Within DFT-PBE, NNb (P63/mcm, no. 193) is found to have a cell volume per atom of 11.7 Å^3/atom. Experiment gives NNb (Fm-3m) a volume of 10.47 Å³/atom (diffraction).
Cs2KCrF6 (Fm-3m) was studied in r2SCAN+U+rVV10, where its ΔHf equals -3.18 eV atom⁻¹.
Within PBEsol+DMFT at 600 K, paramagnetic, CCrO3 (C2/c, no. 15) (double counting: following, kelvin: 600) is found to have an Eg (DMFT, paramagnetic) of 2.5 eV, a largest screened local moment along one axis from paramagnetic DMFT of 3.9 μ_B and a largest unscreened (instantaneous) local moment along one axis within DMFT of 3.96 μ_B.
SrPd2AuSb (P4/nmm) was studied in DFT-PBE, where its cell volume per atom equals 22.9 Å^3/atom.
PtSSe (P3m1, no. 156) was studied in DFT-HSE06, where its calculated energy band gap equals 0.53 eV.
Within DFT-PBEsol, F5FeKRb2 (P-421m, no. 113) is found to have a net magnetic moment μ of 0.00 Bohr magnetons per atom.
LiPbRhZr (P4mm, no. 99) was studied in DFT-r2SCAN, where its ρ equals 9.09 g/cm^3, its formation energy with respect to competing phases equals 163 meV atom⁻¹, its cohesive energy equals 4.33 eV atom⁻¹ and its Fermi-level density of states equals 0.34 per eV per atom.
ClLiO4 (Cmcm, no. 63) was studied in DFT-r2SCAN, where its εs equals 8.7.